DFT results

Compound & Symmetry & expt. & Method & Result \\
\hline
AlBr₆Cl₂Pa & C2, monoclinic & - & DFT (r2SCAN) & enthalpy of formation -1.58 eV/atom \\
CaCu₂LaSi₃SrZn(1 0 1̄) surface & C2/m, monoclinic & - & DFT (r2SCAN) & work function 3.54 eV \\
Si & P3̄m1, trigonal & volume = 23.58 Å³/atom (diffraction) & DFT (r2SCAN) & cell volume per atom 21.5 A^3/atom \\
Al₁₂Ni₁₇Si₂₀ & I4̄3m, cubic & - & DFT (r2SCAN) & mass per unit volume 4.80 g/cc; formation energy with respect to competing phases 11 meV per atom; atomization energy per atom 4.90 eV/atom; total density of states (TDOS) at E_F 0.27 per eV per atom \\